Simulation summary

With r²SCAN, we obtain for the Na-Mg-Sn compound Na2MgSn in P63/mmc a density ρ of 2.85 g/cm³, an energy relative to the most stable decomposition products of -39 meV per atom and an atomization energy per atom of 2.07 eV per atom.
Calculations on the scandium gallium oxide Sc3GaO6 in Ia-3 with r²SCAN yield an average volume per atom of 11.4 A^3/atom.
Calculations on the (103) surface of Y2Mn3RuGe4 in P-4m2 with r²SCAN yield a surface energy σ of 1.18 J m-2.
With r2SCAN+rVV10, we obtain for the (211) face of zinc blende boron arsenide (remark: may be polar) a surface energy σ of 2.12 J m-2.
Calculations on Cr3B4 in Immm with PBEsol yield an average surface energy γ_avg of the Wulff particle of 2.71 J m-2, a relative area of the most exposed facet family in the Wulff construction of 70 %, an ECS flatness of 1.087, an elongation of the equilibrium morphology of 1.16, a Wulff shape sphericity Ψ of 0.89 and a formation energy ΔEf for a 5 nm crystallite of -0.337 eV per atom.
With PBEsol, we obtain for the niobium cobalt germanide NbCoGe in Pnma an elastic shear modulus of 109 GPa and an E of 281 GPa.
Calculations on the (210) face of strontium tin oxide Sr6SnO8 in Fm-3m with r²SCAN yield a surface energy σ of 0.99 J m-2.
Calculations on the (101) face of Pt-Ga compound PtGa in P4/mmm (slab: large) with RPBE (remark: relaxed again into space group Pm-3m) yield a DFT-RPBE adsorption energy E_ads of S of -0.728 eV.
Calculations on the barium antimonide Ba2Sb3 in P21/c with r2SCAN+rVV10 yield a compression modulus of 32 GPa.
Calculations on Ca2MnF6 in I4/mmm with r2SCAN+U+rVV10 yield a formation energy from the elements of -3.81 eV per atom.
With r²SCAN, we obtain for HfZrRh2 in Cmcm a theoretical energy gap of 0.00 eV.
Calculations on the lanthanum gold silicide LaAu3Si2 in C2/m with r2SCAN+rVV10 yield a formation energy from the elements of -0.56 eV per atom.
Calculations on Lu2O2(O2) in C2/m with HSE06 yield a theoretical energy gap of 5.94 eV.
With r²SCAN, we obtain for BaY4Si5O17 in P21/m a magnetic moment per atom of 0.00 μB/atom.
With r2SCAN+rVV10, we obtain for the (110) face of chalcopyrite magnesium germanium arsenide a surface energy σ of 0.79 J m-2.
When GaAlO3 (alloy, R-3c) is measured, the band gap is 6.45 eV (film, XPS energy-loss onset). Calculations on beta-GaAlO3 with HSE06 yield a theoretical direct gap Eg^dir of 5.25 eV.
With a fit to the RPA's screening (on r2SCAN's bands), we obtain for Zn5In2S8 in I-4m2 an inverse screening radius of 1.26 Å⁻¹.
Calculations on EuGe2-type calcium disilicide in P-3m1 with r2SCAN+rVV10 yield an elongation of the equilibrium morphology of 1.11, an ECS flatness of 1, a relative area of the most exposed facet family in the Wulff construction of 28 %, an average surface energy γ_avg of the Wulff particle of 0.888 J m-2, a formation energy ΔEf for a 5 nm crystallite of -0.277 eV per atom and a Wulff shape sphericity Ψ of 0.94.
With r2SCAN+rVV10, we obtain for the (301) face of rutile germanium dioxide in P42/mnm a surface energy σ of 1.74 J m-2.
With r2SCAN+rVV10, we obtain for lanthanum orthoantimonate in P21/c an elastic shear modulus of 40 GPa and an E of 107 GPa.
With HSE06, we obtain for Cd5Se4S in I-4 a theoretical energy gap of 1.59 eV.
In the lab, BaSnS2 (P21/c) shows a volume of 28.57 Å³/atom (diffraction). With r²SCAN, we obtain for BaSnS2 in P21/c an average volume per atom of 29.7 A^3/atom.
With r2SCAN+rVV10, we obtain for nickel phosphorus triselenide in C2/m a magnetic moment per atom of 0.00 μB/atom.
With r²SCAN, we obtain for the sodium samarium chloride Na3SmCl6 in R3 an elastic shear modulus of 9 GPa and an E of 25 GPa.